ordered Mg0.25Cd0.5Zn0.25S (P3m1), +2% uniaxial strain along [1-100] by PET-OMat-S (machine-learned potential) => E_strain 1.627 meV per atom, uniaxial stress (tension positive) 1.092 GPa
MoVS4 (P-3m1), +1% uniaxial strain along [1-100] by PBE+D3(BJ) => lattice constant a 3.165 Å, cell parameter along the c axis 23.60 Å, mass density 4.491 g/cm3, mean NN distance 2.369 Å, minimum first-shell distance around V 2.340 Å, maximum first-shell V–neighbour separation r_max 2.352 Å
Co6Cu (P-3m1) by PBEsol => formation enthalpy 0.0 eV atom⁻¹
wurtzite InSb, +0.75% uniaxial strain along [1-100] by r2SCAN (remark: without LO-TO splitting) => ω_max(Γ) 175 cm^-1; vs expt.: unstrained InSb (zincblende, F-43m): highest zone-centre phonon 179.6 cm⁻¹ (300 K, polarized micro-Raman)
In2AlAs2Sb (Imm2) by r2SCAN => theoretical lowest direct band-gap energy E_dir 0.400 eV
Sn2CO2, two-dimensional structure by PBE => ionisation energy 7.1 eV
ZrSi5C6 (P3m1) by PBE => theoretical E_gap 0.7 eV
Al2Sc5N7 (I-4m2) by MACE-MPA-0 (machine-learned potential) => elastic constant C44 66.20 GPa, polycrystalline Poisson's ratio ν (Hill average) 0.359, isotropic aggregate VP 8.045 km/s, polycrystalline transverse sound velocity 3.776 km/s, elastic-constant Debye temperature TD 533.3 K
RuNiSi4 (R-3m), at 5 GPa by PBE => V/N 14 A^3/atom
ordered Ge0.5Si0.5O2 (Cmmm) by MACE-MPA-0 (machine-learned potential) => V/N 9 A^3/atom
CdZnSn2O6 (R3) by SevenNet-l3i5 (machine-learned potential) => K0 130 GPa
rock-salt InN (Fm-3m) by PBE => elastic-constant Debye temperature TD 482.8 K; vs expt.: InN (P63mc): Debye temperature 660 K (298 K)
GaAlP2 (Pmc21), +1.12% shear strain between [010] and [001] by PBE+SOC => conduction-band effective mass 0.32 m₀
C (Fd-3m), +3% biaxial strain in the (001) plane by CHGNet 0.3.0+D3(BJ) (machine-learned potential) => E_strain 19.66 meV per atom, average in-plane stress (σxx + σyy)/2 (tensile > 0) 19.64 GPa
ordered W0.25Mo0.75Se1.5Te0.5 (P3m1) by rev-vdW-DF2 => formation enthalpy -0.5 eV atom⁻¹
In3AlGa2P6 (P31m) by PET-OMat-S (machine-learned potential) => elastic constant C44 32.21 GPa, polycrystalline Poisson's ratio ν (Hill average) 0.263, empirical Vickers hardness estimate 5.673 GPa, isotropic aggregate VP 5.346 km/s, polycrystalline transverse sound velocity 3.032 km/s, elastic-constant Debye temperature TD 350.0 K